rubidium chromium oxide (RbCr2O6) in Fd-3m, no. 227 was studied in PBE, where its magnetic moment equals 0.11 Bohr magnetons per atom.
Within PBEsol, Li2TaNbO6 in R-3 is found to have a hole effective mass m_h* harmonically averaged over directions of 1.687 mₑ.
AlIn2P2As in P3m1, no. 156 ((0001) plane strained biaxially by -3%) was studied in PBE, where its volume equals 24.3 Å³ per atom.
Within LDA, Y5InN6 in C2/m is found to have a formation energy per atom of -1.80 eV/atom.
CaGe2 in P6/mmm (on the lattice of EuGe2) was studied in LDA, where its mean NN distance equals 2.710 angstrom and its mean distance between the calcium site and the 12 closest atoms equals 3.187 angstrom.
Within PBEsol, ordered Cd2PbS1.5Se1.5 in P3m1, no. 156 is found to have a formation energy per atom of -0.48 eV/atom.
An isolated sheet of ordered MoS1.5Se0.5 was studied in GFN1-xTB (tight binding), where its hole effective mass m_h* harmonically averaged over directions equals 1.310 mₑ.
Within MACE-MPA-0 (machine-learned potential), ordered Ta0.5Nb0.5WSe4 in P-6m2, no. 187 (remark: doubtful: it includes the strain energy of another functional's geometry) is found to have a formation energy per atom of -0.68 eV/atom.
Nb2AuCuSi4 in P-4m2 was studied in PET-MAD-S 1.6 (machine-learned potential), where its formation energy per atom equals -0.36 eV/atom.
Within r²SCAN+D3(BJ)-ATM, molybdenum rhenium sulfide (Mo3ReS8) in P-6m2, no. 187 is found to have a volume of 18.1 Å³ per atom.
CoNa2GeO4 in Pmn21, no. 31 ((100) plane strained biaxially by +2%) was studied in PBE+U, where its magnetic moment equals 0.38 Bohr magnetons per atom.
1T-CrTe2 was studied in rVV10, where its calculated density equals 6.379 g/cm3, its mean NN distance equals 2.723 angstrom, its cell length a equals 3.871 angstrom, its cell parameter along the c axis equals 6.164 angstrom and its mean distance between the chromium site and the 6 closest atoms equals 2.723 angstrom. In the lab, it shows a = 3.782, c = 6.02 Å (single crystal, 120 K, single-crystal X-ray diffraction).
Within PET-MAD-S 1.6 (machine-learned potential), lithium zirconium tungsten oxide (Li2ZrWO6) in R3, no. 146 is found to have a G_H of 77.23 GPa, a modulus of elasticity (Hill average) of 190.2 GPa, a C11 of 209.3 GPa, a C12 of 53.02 GPa, a C13 of 76.07 GPa and a C33 of 238.0 GPa.
cubic SnBaO3 in Pm-3m, no. 221 was studied in PBE, where its bulk modulus equals 133 GPa. Measurements on SnBaO3 (Pm-3m) find a bulk modulus of 178 GPa (cubic perovskite, powder, high-pressure x-ray diffraction).
Within PBEsol, NbW2Ta in P4mm is found to have a C13 of 177.2 GPa, a C33 of 384.8 GPa, a C44 of 97.04 GPa, a polarization-averaged intraband plasma energy of 7.731 eV, a Drude ħω_p (ab-plane component) of 7.894 eV and a Drude ħω_p (c-axis component) of 7.393 eV.
Within PBE, titanium vanadium oxide (TiVO4) in Cmmm, no. 65 ((010) plane strained biaxially by -0.5%) is found to have a density of electronic states g(E) within roughly 0.2 eV on either side of the Fermi level of 0.445 states/eV per atom, a spin polarization near the Fermi level of 99.66 % and a highest spin moment of any atom of 1.052 μ_B.
Mg2GeSiO6 in Cc (+4.5% shear strain between [100] and [010]) was studied in HSEsol, where its calculated band gap equals 5.38 eV.
RbLaS2 in R-3m (+1.2% biaxial strain in the (10-10) plane) was studied in PBEsol (remark: without LO-TO splitting), where its maximum zone-center phonon frequency (no LO-TO splitting) equals 235 1/cm.
indium aluminum oxide (InAlO3) in R32, no. 155 was studied in PBEsol, where its cell length a equals 5.192 angstrom, its cell parameter along the c axis equals 13.61 angstrom, its calculated density equals 5.952 g/cm3, its mean NN distance equals 1.973 angstrom, its smallest first-neighbour distance of aluminum equals 1.925 angstrom and its maximum first-shell bond length around aluminum equals 1.983 angstrom.
Within PET-OMAD-S (machine-learned potential), GaInAsCl in P3m1, no. 156 (remark: doubtful: it includes the strain energy of another functional's geometry) is found to have a formation energy per atom of -0.16 eV/atom.
Within PBEsol, copper gallium selenide (CuGaSe2) in P3m1, no. 156 is found to have a volume of 21.7 Å³ per atom. Experimentally, CuGaSe2 (I-42d) has a volume of 21.76 Å³/atom (293 K, diffraction).
anti-CdCl2-type Cs2O in R-3m was studied in PBEsol, where its volume equals 33.8 Å³ per atom. In experiments on it, the volume is 33.10 Å³/atom (diffraction).
iridium nickel silicide (Ir2NiSi6) in Immm, no. 71 was studied in MACE-MPA-0 (machine-learned potential), where its G_H equals 35.42 GPa and its modulus of elasticity (Hill average) equals 99.52 GPa.
Within PW91, RbLiSr2Cl6 in P4/mmm (at 3 GPa) is found to have a CBM effective mass of 0.56 mₑ.
As2GaAlN4 in P3m1 (on the lattice of In2GaAlN4) was studied in r2SCAN, where its density of electronic states g(E) within roughly 0.2 eV on either side of the Fermi level equals 0.242 states/eV per atom.
Within PBEsol, lead cadmium selenide (PbCdSe2) in Cm, no. 8 is found to have a mean distance between the selenium site and the 6 closest atoms of 2.937 angstrom.
ZrTaW2Mo4 intermetallic in R-3m, no. 166 was studied in EAM (force field), where its G_H equals 105.2 GPa, its modulus of elasticity (Hill average) equals 275.5 GPa, its C11 equals 384.9 GPa, its C12 equals 173.3 GPa, its C13 equals 165.9 GPa and its C33 equals 395.9 GPa.
ZrSiO4 in Cmmm, no. 65 was studied in MACE-MPA-0 (machine-learned potential) (remark: without LO-TO splitting), where its maximum zone-center phonon frequency (no LO-TO splitting) equals 804 1/cm. Experimentally, ZrSiO4 (zircon, tetragonal, I41/amd) has a highest zone-centre phonon of 1008 cm⁻¹ (Raman spectroscopy).
Within PBEsol, Sn2CGe in P-4m2, no. 115 is found to have a minimum optical phonon frequency ω_min at the Γ point (imaginary modes negative) of 71.54 1/cm.
Within CHGNet 0.3.0 (machine-learned potential), WTiO4 in P-421m (remark: doubtful: it relaxed to a cell whose proportions differ from the given one's by over 8%) is found to have a volume of 11.5 Å³ per atom.
ordered InGa0.5Al0.5Se3 in R3, no. 146 was studied in PBEsol, where its calculated density equals 5.747 g/cm3, its mean NN distance equals 2.586 angstrom, its cell length a equals 6.688 angstrom, its cell parameter along the c axis equals 17.91 angstrom and its mean first-shell distance ⟨R⟩ for the Se site equals 2.621 angstrom.
rock-salt RbBr in Fm-3m (at 0.5 GPa) was studied in r2SCAN, where its calculated band gap equals 4.97 eV. In experiments on RbBr (rocksalt, Fm-3m) at ambient pressure, the band gap is 7.4 eV.